Calculated properties

Compound & Symmetry & System & experiment & Functional & Remark & Result \\
\hline
LaZrBr$_2$ & - & nanosheet, +1.2% biaxial strain in its plane & - & LDA & - & mean density of states in a window of roughly ±0.2 eV centred on E$_F$ 1.220 states/eV per atom \\
Ba4ZrTiSn2O12 & I4/mmm & -1% biaxial strain in the (100) plane & - & PET-OMAD-S+D3(BJ) (machine-learned potential) & - & average volume per atom 13.3 A^3/atom \\
Nb4Zn3Ga6Si3 & Pmm2 & - & - & LDA & doubtful: it includes the strain energy of another functional's geometry & heat of formation -0.32 eV/atom \\
VTaO$_4$ & Cmmm, no. 65 & -1.2% uniaxial strain along [001] & - & PBE & - & longest V bond length in the first coordination shell 2.052 Å; average Poisson strain 0.365 % \\
ordered Si$_{0.75}$Ge$_{0.25}$O$_2$ & P1, no. 1 & - & - & PBEsol & - & electron effective mass 0.66 m₀ \\
TiBiAl$_2$O$_6$ & R3, no. 146 & - & - & CHGNet 0.3.0 (machine-learned potential) & - & Voigt–Reuss–Hill shear modulus 44.81 GPa; Young's modulus (Voigt–Reuss–Hill average) 117.8 GPa; C$_{11}$ 178.2 GPa; C$_{12}$ 85.96 GPa; C$_{13}$ 60.50 GPa; C$_{33}$ 183.9 GPa \\
rhodochrosite (MnCO3) & No. 167 & -1.5% biaxial strain in (10-10), no Poisson relaxation & - & PBE & doubtful & direction-averaged hole mass m$_h$ (harmonic mean) 3.316 m₀ \\
SnC & P63mc & +3% biaxial strain in the (0001) plane & - & GLLB-SC & - & direction-averaged hole mass m$_h$ (harmonic mean) 0.147 m₀ \\
CoAu$_2$InBi & P3m1, no. 156 & - & - & r2SCAN & - & mean density of states in a window of roughly ±0.2 eV centred on E$_F$ 0.577 states/eV per atom; DOS spin polarization near E$_F$ -34.83 %; highest spin magnetic moment among all atomic sites 2.091 μ_B \\
CdCuAl2 & P-3m1 & - & - & PBEsol & - & average volume per atom 18.1 A^3/atom \\
Al & Im$\bar{3}$m, no. 229 & at 2 GPa & - & BLYP & - & mean density of states in a window of roughly ±0.2 eV centred on E$_F$ 0.442 states/eV per atom; mean carrier speed at the Fermi energy 16.75 10⁵ m/s; C$_{11}$ 22.27 GPa; C$_{12}$ 62.76 GPa; C$_{44}$ 18.86 GPa \\
ordered In$_{0.5}$Ga$_{0.5}$Sb & R$\bar{3}$m, no. 166 & - & - & PET-OMAD-S (machine-learned potential) & without LO-TO splitting & maximum zone-center phonon frequency (no LO-TO splitting) 121 cm-1 \\
HfSn2O6 & I4/mmm & - & - & MACE-MPA-0+D3(BJ) (machine-learned potential) & - & average volume per atom 10.8 A^3/atom \\
ordered Zr$_{0.5}$Ti$_{0.5}$S$_2$ & P$\bar{3}$m1, no. 164 & - & - & HSE06 & doubtful: the step to a band edge, which was taken from another method's bands, may not hold here & computed electronic band gap 0.77 eV \\
WMoSSe$_3$ & P3m1, no. 156 & -2.25% biaxial strain in the (0001) plane & - & GW (G0W0@PBE) & - & computed electronic band gap 1.20 eV \\
NaBiTi$_2$O$_6$ & P4/mmm, no. 123 & - & - & PBE & doubtful & electron effective mass 0.71 m₀ \\
Al6AsP2Sb3 & Cm & -0.8% uniaxial strain along [001] & - & optB88-vdW & doubtful: it includes the strain energy of another functional's geometry & strain energy E$_s$ 0.498 meV atom⁻¹ \\
ScGe$_2$InTe$_5$ & P3m1, no. 156 & at 4 GPa & - & rev-vdW-DF2 & - & mean density of states in a window of roughly ±0.2 eV centred on E$_F$ 0.421 states/eV per atom \\
RuCoZnSi & F-43m & at 6 GPa & - & PBE & - & net spin moment 0.40 Bohr magnetons per atom \\
MnGe$_4$Se$_2$Te$_3$ & I4mm, no. 107 & - & - & PBE & - & highest spin magnetic moment among all atomic sites 4.235 μ_B \\
ordered In$_{0.5}$Ga$_{0.5}$ & Pm$\bar{3}$m, no. 221 & - & - & revPBE & - & average volume per atom 24.1 A^3/atom \\
TiSi2O6 & C222 & -2.25% biaxial strain in the (100) plane, other dimensions held & - & PBEsol & doubtful & strain energy E$_s$ 12.91 meV atom⁻¹ \\
WSi$_2$ & Fm$\bar{3}$m, no. 225 & - & WSi2 (I4/mmm): volume = 13.48 Å³/atom (diffraction) & r2SCAN & - & average volume per atom 16.7 A^3/atom \\
ZrNi5 & F-43m & - & formation enthalpy = -209.9 kJ/mol (powder, calorimetry) & PBE & doubtful: it includes the strain energy of another functional's geometry & heat of formation -0.29 eV/atom \\